Computed values

With AM05, we obtain for PdAgZn in I4mm an E$_f$ of -0.3 eV/atom.

Calculations on Ag$_7$Ba$_4$Cu in Fmm2 with optB88-vdW yield a density of states within about 0.4 eV of the Fermi energy of 0.431 states/eV per atom.

With DFT (PBEsol), we obtain for Ag$_2$In in Cmcm (-0.75% biaxial strain in the (001) plane) (remark: doubtful: the k-mesh, or the interpolation on it, may be too coarse; without LO-TO splitting) a highest Γ-point phonon frequency of 166 cm⁻¹.

With DFT (r2SCAN), we obtain for Ga$_2$NiS$_4$ in I-4 a volume of 20 A^3/atom.

Calculations on AsSeCl in P3m1 (+1.5% biaxial strain in the (0001) plane) with r2SCAN+D3(BJ) yield a total energy per atom referenced to zero strain of 3.547 meV/atom and a mean biaxial stress (tension positive) of 1.540 GPa.

With PET-OMAD-S (machine-learned potential), we obtain for BaGe$_2$LaRh$_2$ in P4mm a VRH shear modulus G of 25.98 GPa, an E$_{VRH}$ of 67.94 GPa, a single-crystal elastic constant C11 of 114.8 GPa, a single-crystal elastic constant C12 of 38.40 GPa, a single-crystal elastic constant C13 of 40.67 GPa and a single-crystal elastic constant C33 of 72.10 GPa.

With DFT (PBEsol), we obtain for Be$_2$GeP$_4$Sn in I-4 a lowest ω$_{opt}$(Γ) (< 0 if imaginary) of 111.7 cm⁻¹.

With DFT (PBEsol), we obtain for C15 Ir$_2$Y in Fd-3m a theoretical density of 14.94 g/cm³, a ⟨d$_{NN}$⟩ of 2.802 Å, an a-axis length of 7.494 Å and an average distance from the Y site to its 16 nearest neighbors of 3.141 Å. Experiment gives Ir2Y (Fd-3m) a = 7.524 Å (C15 Cu2Mg type).

Calculations on GeTiO4 in Cmmm (on the lattice of GeSiO4) with hybrid DFT (HSE06) yield a calculated energy band gap of 3.2 eV.

Calculations on MgGeZn2S4 in Pmm2 with MACE-MPA-0 (machine-learned potential) yield an E$_f$ of -0.7 eV/atom.

Calculations on VTa2B2 in P4/mbm (on the lattice of VMo2B2) with hybrid DFT (HSE06) yield a calculated energy band gap of 0.0 eV.

With B3PW91, we obtain for cubic antiperovskite Ca$_3$GeO a calculated energy band gap of 0.9 eV. In the lab, Ca3GeO (Imma) shows a band gap of 0.8 eV (powder, diffuse reflectance).